DFT results

[PW91] NiAs-type AuSn: calculated bandgap energy = 0.00 eV [measured: band gap 0 eV (B8_1, a metal, no gap)]
[vdW-DF-cx] CaPbZr2O6 (P4/mmm, tetragonal): calculated bandgap energy = 2.89 eV
[HSE06@PBE] HfO2 (P-3m1): calculated bandgap energy = 6.24 eV [measured: HfO2 (monoclinic, P21/c): band gap 5.7 eV]
[GW (G0W0 from PBE)] Ba2ZrSnO6 (P4/mmm, tetragonal), +3.6% equibiaxial strain in (110): calculated bandgap energy = 4.46 eV [measured: unstrained BaZr0.5Sn0.5O3 (alloy, Pm-3m): band gap 4.2 eV (UV-vis diffuse reflectance at room temperature)]
[hybrid DFT (HSE06)] ordered CdS0.8Te0.2 (R3m, rhombohedral): calculated bandgap energy = 0.63 eV [measured: CdS0.8Te0.2 (alloy): optical gap 2.0 eV (film, direct allowed transition, Tauc plot)]
[DFT (PBEsol)] Ni2In3 (P-3m1, trigonal), +1.5% equibiaxial strain in (11-20): calculated bandgap energy = 0.00 eV
[RPBE] ordered In0.8Ga0.2As0.4Sb0.6 (Cm, monoclinic): calculated bandgap energy = 0.00 eV
[GW (G0W0 from PBE)] Al3P2As (P3m1), -1% uniaxial strain along [0001]: calculated bandgap energy = 1.98 eV
[HSE06@PBE] lithium selenoindate (I4/mcm, tetragonal): calculated bandgap energy = 1.99 eV [measured: LiInSe2 (Pna21): band gap 2.83 eV (300 K, UV-vis-NIR transmission)]
[rev-vdW-DF2] Ga2Se2Te (R3m, rhombohedral): calculated bandgap energy = 0.00 eV
[HSE06@PBE] Rb5AgTe3 (P-62m), at 2 GPa: calculated bandgap energy = 1.75 eV
[DFT (PBE)] FeCoNi2 (R-3m, rhombohedral): calculated bandgap energy = 0.00 eV